Calculated properties

Formula & Space group & Case & Method & Remark & Result & experiment \\
\hline
Sc3TiN4 & Pm-3m & - & vdW-DF-cx & doubtful: it includes the strain energy of another functional's geometry & ΔE_mix vs. Fm-3m ScN and Fm-3m TiN 11.06 meV per atom & - \\
triclinic TiGeSi2N4O2 & P1 & - & GW (G₀W₀@PBE) & - & calculated band-gap energy 4.76 eV & - \\
orthorhombic MgCd2S3 & Imm2 & (010) face, t_film = 18.4 Å & SCAN & doubtful: it includes the strain energy of another functional's geometry & γ_surf 0.50 J/m² & - \\
2H-SiC & P63mc & neutral Si vacancy, 36-atom cell, Si-rich & DFT (LDA) & doubtful: it includes the strain energy of another functional's geometry & defect formation enthalpy ΔHf 8.05 eV & - \\
rhombohedral Ti4C3N & R-3m & - & DFT (r2SCAN) & doubtful: it includes the strain energy of another functional's geometry & formation enthalpy -1.29 eV per atom & - \\
monoclinic InGaAlP3 & Cm & - & HSE06@PBE & - & calculated minimum direct energy gap 2.410 eV & - \\
L12 MnPt3 & Pm-3m & (111) surface, 11.2 Å film & DFT (r2SCAN) & - & net spin moment 1.19 μ_B/atom & - \\
tetragonal Cr2Tl & I4/mmm & neutral Tl-on-Cr antisite defect, Tl-rich case, periodic cell with 27 atoms & DFT (PBE) & doubtful: it includes the strain energy of another functional's geometry & defect formation enthalpy ΔHf 4.57 eV & - \\
triclinic Li4SiO4 & P-1 & substitutional F impurity at the O site (site 2 of 4), 1 in every 16 substituted & DFT (r2SCAN) & doubtful: it includes the strain energy of another functional's geometry & substitution energy 3.07 eV & - \\
tetragonal CrSi2 & I4/mmm & (110) face, t_film = 8.6 Å & DFT (PBEsol) & doubtful & γ_surf 2.29 J/m² & - \\
InTe & - & substitutional Hg impurity at the In site in a sheet, 1 in every 18 substituted & PET-OMat-S (machine-learned potential) & - & substitution energy 0.68 eV & - \\
rock-salt MgSe & - & (001) face, t_film = 10.9 Å & rSCAN & - & γ_surf 0.38 J/m² & - \\
monoclinic In2HfSiO7 & Cm & - & DFT (PBEsol) & - & formation enthalpy -2.46 eV per atom & - \\
monoclinic Pt3NiSi4 & Pm & - & DFT (PBEsol) & - & formation enthalpy -0.70 eV per atom & - \\
orthorhombic Ti2NiSn & Ama2 & (100) face, t_film = 4.6 Å & MACE-MPA-0 (machine-learned potential) & - & γ_surf 1.25 J/m² & - \\
fcc La & - & neutral O in an interstitial position, 36-atom simulation cell, with respect to the elemental phases & MACE-MPA-0 (machine-learned potential) & - & defect formation enthalpy ΔHf -5.92 eV & - \\
Mo3SeS5 & - & two-dimensional crystal & PET-MAD-S 1.6 (machine-learned potential) & doubtful: the cell and its end members may not have kept one structure & mixing enthalpy ΔH_mix with respect to MoSe2 and MoS2 in the same 2D structure -0.340 meV per atom & - \\
trigonal ZrSSe & P3m1 & two-dimensional crystal, 1 ML & HSE06@PBE & doubtful & CBM depth below vacuum 4.70 eV & - \\
orthorhombic Ti2CN & Pmmn & substitutional O impurity at the N site, 1 in every 8 substituted & DFT (PBE) & doubtful: it includes the strain energy of another functional's geometry & substitution energy -1.87 eV & - \\
monoclinic Pd3PtGeSi3 & Pm & - & DFT (PBE) & - & formation enthalpy -0.54 eV per atom & - \\
TiSnTe2Se2 & - & two-dimensional crystal & hybrid DFT (HSE06) & doubtful: this k-mesh is coarse for a metal & workfunction 5.46 eV & - \\
α-PbF2 & - & (010) face, t_film = 7.7 Å & DFT (PBE) & - & ionization potential 6.79 eV & - \\
NbWS4 & - & two-dimensional crystal & DFT (PBEsol) & - & workfunction 5.92 eV & - \\
cubic K2TlIn & F-43m & - & DFT (PBEsol) & - & calculated band-gap energy 0.00 eV & - \\
trigonal ordered CdSe0.5Te0.5 & P3m1 & (11-20) face, t_film = 11.1 Å & HSE06@PBE & - & calculated band-gap energy 1.97 eV & - \\
tetragonal MgSb2O6 & P4_2/mnm & (100) face, t_film = 9.5 Å & PBE0@PBE & - & calculated minimum direct energy gap 4.230 eV & bulk MgSb2O6 (P42/mnm): band gap 4.05 eV (powder, UV-vis diffuse reflectance) \\
LaYO3 & P-3m1 & (11-20) surface, 3.8 Å film & DFT (LDA) & - & calculated band-gap energy 2.81 eV & - \\
ScInN2 & - & (010) film, about 9 Å thick, with Ga for the outermost Sc & DFT (PBEsol) & - & ionization potential 4.70 eV & - \\
trigonal ordered In0.5Ga0.5N & P3m1 & substitutional C impurity at the N site (next to 4 Ga), +2.4% biaxial strain in the (0001) plane (indexed on the ordered cell), 6.25% C doping & PBE+D3(BJ) & doubtful & net spin magnetization integrated over the cell 0.304 μ_B; highest spin magnetic moment among all atomic sites 0.096 μ_B & - \\
TiNbB2 & Amm2 & Mo substituting for Nb, 1 in 7 & DFT (PBEsol) & doubtful: it relaxed to a cell whose proportions differ from the given one's by over 8% & average DOS within approximately ±0.4 eV of the Fermi level 0.384 states/eV per atom & - \\
tetragonal ordered LiMg0.5Hg0.5 & P4/mmm & - & DFT (PBE) & - & average DOS within approximately ±0.4 eV of the Fermi level 0.369 states/eV per atom; G_Hill 16.36 GPa; Young's modulus (Voigt–Reuss–Hill average) 41.59 GPa; ν (Hill average) 0.271; longitudinal wave velocity of the polycrystalline aggregate 3.159 km/s; isotropic aggregate VS 1.770 km/s & - \\
orthorhombic ordered LaCl1.5I1.5 & Amm2 & neutral O in an interstitial position, 24-atom simulation cell, with respect to the elemental phases & DFT (LDA) & - & defect formation enthalpy ΔHf -0.84 eV & - \\